Calculated properties

When Bi2CeNi2Y [P-4m2, #115] is calculated with PBEsol, the formation energy is -0.65 eV/atom.
We ran GFN1-xTB (tight binding) on Pb6SSnTe6 [R3m, #160] and found that its volume is 28.3 Å³/atom.
When TaSn3SSe7 [P3m1] (-1% biaxial strain in the (0001) plane) is calculated with r2SCAN+D3(BJ), the volume is 24.5 Å³/atom.
We ran rVV10 on C12H8Br2CuN4 [P-1] and found that its volume is 11.9 Å³/atom. Experiment gives it a volume of 12.29 Å³/atom (298 K, diffraction).
When AuH6LiRb2 [I4/mmm, #139] (uniaxial strain ε = -0.5% along [100]) is calculated with PBEsol+D3 (remark: doubtful), the mean electron effective mass is 0.87 m_e.
When Nb3Pd [Pm-3n, #223] is calculated with SevenNet-0 (machine-learned potential), the shear modulus (Hill average) is 39.81 GPa, the Young's modulus (Hill average) is 111.8 GPa, the elastic constant C11 is 292.5 GPa, the elastic constant C12 is 144.9 GPa, the elastic constant C44 is 25.67 GPa and the Poisson's ratio (Hill average) is 0.404.
When C3H5AuFN [P2_1/m, #11] is calculated with r2SCAN+D3(BJ), the lowest optical phonon at the zone centre (negative if imaginary) is 33.39 cm⁻¹.
When In6GaAs6Sb [R3m] (+1.2% biaxial strain in the (0001) plane) is calculated with PBEsol, the energy relative to the unstrained cell is 2.696 meV/atom and the mean in-plane stress, positive in tension is 1.273 GPa.
We ran r2SCAN on O6PdSb2Sr [R3, #146] and found that its volume is 15.3 Å³/atom.
When Hf2TiCrN4 [Pmm2] is calculated with r2SCAN, the net magnetic moment is 0.29 μB/atom.
We ran PET-MAD-S 1.6 (machine-learned potential) on AgAl2LiSe4 [I-42m, #121] and found that its elastic constant C44 is 21.82 GPa, its Poisson's ratio (Hill average) is 0.314, its longitudinal speed of sound in a polycrystal is 4.200 km/s, its transverse speed of sound in a polycrystal is 2.186 km/s and its elastic Debye temperature is 253.5 K.
When HfTiFe3Sb2 [Cm] (Cm order) is calculated with r2SCAN, the formation energy is -0.22 eV/atom.